- ScIrAs (space group P-62m): PBEsol bulk modulus 179 GPa
- Al2GaInP4 (space group R3m, no. 160), ε_[0001] = -0.75%, uniaxial: PBEsol theoretical band-gap energy 1.2 eV
- NiFe3B2 (space group Fmm2, no. 42): PBEsol first-shell Ni bond distance (max.) 2.665 Å
- Zr2TiHfO8 (space group P-42m, no. 111), +3% uniaxial deformation along [001], cell otherwise fixed: PBEsol m_e* 2.37 m_e
- lonsdaleite Si: PBEsol mass density 2.325 g cm⁻³, mean nearest-neighbor separation 2.349 Å, cell parameter a 3.826 Å, cell parameter along the c axis 6.327 Å, mean Si-site bond distance (CN = 4) 2.353 Å; vs experimental value: a = 3.8, c = 6.28 Å (δ-Si, α-La type, decompressed from β-Si); Si (Fd-3m): density 2.33 g/cm³ (bulk)
- S (space group P3_121, no. 152): PBE+D3(BJ) (remark: doubtful) cell parameter a 4.284 Å
- SnPb5Se6 (space group P2/m, no. 10), +1.6% equibiaxial strain in (010), other strain components zero: PBE theoretical band-gap energy 0.2 eV
- Li4AlGa3O8 (space group P1), -2.4% biaxial strain in the (001) plane: PBEsol atomic volume 10 Å^3/atom
- In2Al3NP4 (space group R3m), at 4 GPa: GFN1-xTB (tight binding) atomic volume 21 Å^3/atom
- AlSbP2Br2 (space group P2/m), on the lattice of AlSbP2Cl2: PBE (remark: doubtful) electronic density of states near the Fermi level (within about 0.2 eV) 0.237 states/eV per atom
- beta-Si3N4, 3 GPa: PBE+D3(BJ) atomic volume 10 Å^3/atom; vs experimental value: Si3N4 (P63/m) at ambient pressure: volume 10.40 Å³/atom (295 K, diffraction)
- 4H-Ge: PBEsol atomic volume 23 Å^3/atom; vs experimental value: Ge (Fd-3m): volume 22.64 Å³/atom (298 K, diffraction)
- Pd3Co7 (space group P3m1, no. 156): PET-OMat-S (machine-learned potential) (remark: without LO-TO splitting) highest phonon wavenumber at q = 0 (without LO–TO splitting) 287 cm-1
- AlGaInSb3 (space group P3m1, no. 156): PBEsol modulus of rigidity (Hill average) 25.21 GPa, aggregate Young's modulus Y (VRH) 64.46 GPa, second-order elastic constant C11 85.17 GPa, second-order elastic constant C12 31.84 GPa, second-order elastic constant C13 27.30 GPa, second-order elastic constant C33 93.14 GPa
- ordered SnS0.25Se0.75 (space group Pmm2, no. 25): rev-vdW-DF2 atomic volume 27 Å^3/atom
- ordered AlAs0.5Sb0.5 (space group P-4m2, no. 115), +2% uniaxial deformation along [110], cell otherwise fixed: PBEsol min. optical phonon freq. at Γ (imag. as negative) 76.54 cm-1